Within PBE+D3(BJ), sodium tetrachloroindate (NaInCl4) (space group P3m1) is found to have a formation energy of -1.15 eV per atom.

Within optB88-vdW, LiAgO (space group P63/mmc) is found to have a formation energy of -0.98 eV per atom.

Within DFT (PBEsol), ScLuSi2O7 (space group C2) is found to have a formation energy of -3.26 eV per atom.

magnesium dititanate (MgTi2O5) (space group Cmc21) was studied in DFT (PBE), where its formation energy equals -3.01 eV per atom. As measured, MgTi2O5 (Cmcm) has a formation enthalpy of -2509.3 kJ/mol (298 K, solution calorimetry).

Mg3Cd3SSe5 (space group P3m1) was studied in PBE+D3, where its formation energy equals -0.96 eV per atom.

Cu2NbBiO6 (space group R-3) was studied in SevenNet-l3i5 (machine-learned potential), where its formation energy equals -1.31 eV per atom.

HgY2P2Br2 (space group R3m) was studied in AM05 (remark: doubtful: it includes the strain energy of another functional's geometry), where its formation energy equals -1.05 eV per atom.

Sn2Mo2SSe7 (space group P3m1) was studied in DFT (PBEsol) (remark: doubtful: it includes the strain energy of another functional's geometry), where its formation energy equals -0.26 eV per atom.

Within TPSS, ScBa2NbO6 (space group P4/mmm) (remark: doubtful: it includes the strain energy of another functional's geometry) is found to have a formation energy of -3.16 eV per atom.

MoSeTe (space group R3m) was studied in r2SCAN meta-GGA (remark: doubtful: it includes the strain energy of another functional's geometry), where its formation energy equals -0.47 eV per atom.

Within MACE-MPA-0 (machine-learned potential), SnZnO2 (space group P4mm) (remark: doubtful: it includes the strain energy of another functional's geometry) is found to have a formation energy of -1.24 eV per atom.

Within LAK, RhCu3 (space group Cmmm) (remark: doubtful: it includes the strain energy of another functional's geometry) is found to have a formation energy of 0.04 eV per atom.

Within MACE-MPA-0 (machine-learned potential), Nb2CP (space group P63/mmc) is found to have a formation energy of -0.80 eV per atom.

Al4CuW (space group Cmme) was studied in PET-MAD-S 1.6 (machine-learned potential), where its formation energy equals 0.05 eV per atom.

Within DFT (PBE), InAuSi (space group I4mm) (remark: doubtful: it includes the strain energy of another functional's geometry) is found to have a formation energy of 0.18 eV per atom.

Within PET-OMat-S (machine-learned potential), HfZrSiGe (space group Pmm2) is found to have a formation energy of -0.53 eV per atom.

TaLaSe4 (space group Cmc21) was studied in PET-OMat-S (machine-learned potential), where its formation energy equals -1.11 eV per atom.

Within PET-OMat-S (machine-learned potential), NbAsI (space group Cm) is found to have a formation energy of -0.22 eV per atom.

Within DFT (PBE), CuNa2ClBr2 (space group P3m1) is found to have a formation energy of -1.16 eV per atom.

Ni6VHf (space group P-6m2) was studied in MACE-MPA-0 (machine-learned potential), where its formation energy equals -0.34 eV per atom.

P2TeO8 (space group Pnnm) (relaxed from the Pnnm structure) was studied in MACE-MPA-0+D3(BJ) (machine-learned potential), where its formation energy equals -1.74 eV per atom.

Al2Cu2SrO6 (space group I4/mcm) was studied in PBEsol+D3(BJ) (remark: doubtful: it includes the strain energy of another functional's geometry), where its formation energy equals -1.75 eV per atom.

Hf2SSe3 (space group Cm) was studied in DFT (PBE) (remark: doubtful: it includes the strain energy of another functional's geometry), where its formation energy equals -1.47 eV per atom.

Within PBE+rVV10L, OsMnVHf (space group F-43m) is found to have a formation energy of -0.31 eV per atom.

BiSbSTe2 (space group R3m) was studied in r2SCAN meta-GGA (remark: doubtful: it includes the strain energy of another functional's geometry), where its formation energy equals -0.20 eV per atom.

demicheleite-(Cl) (bismuth sulfochloride) was studied in r2SCAN+D4 (remark: doubtful: it includes the strain energy of another functional's geometry), where its formation energy equals -0.83 eV per atom. As measured, BiSCl (Pnma) has a formation enthalpy of -207.5 kJ/mol, or -0.7169 eV/atom (powder, 298 K, decomposition pressure measurements).

B20 CoSi (space group P213) was studied in DFT (PBE) (remark: doubtful: it includes the strain energy of another functional's geometry), where its formation energy equals -0.61 eV per atom. In the lab, it shows a formation enthalpy of -24 kcal/mol, or -0.52 eV/atom (FeSi type).

Within DFT (PBE), HgCsSb (space group P63/mmc) is found to have a formation energy of -0.39 eV per atom.

Ag3Cl2F (space group I4/mmm) was studied in MS2, where its formation energy equals -0.50 eV per atom.

InAlTe2 (space group R-3m) was studied in PET-OMAD-S (machine-learned potential), where its formation energy equals -0.31 eV per atom.

WMoN (space group I-4m2) was studied in DFT (PBEsol), where its formation energy equals -0.34 eV per atom.

Within SCAN, WTi3Ge8 (space group Amm2) (remark: doubtful: it includes the strain energy of another functional's geometry) is found to have a formation energy of -0.13 eV per atom.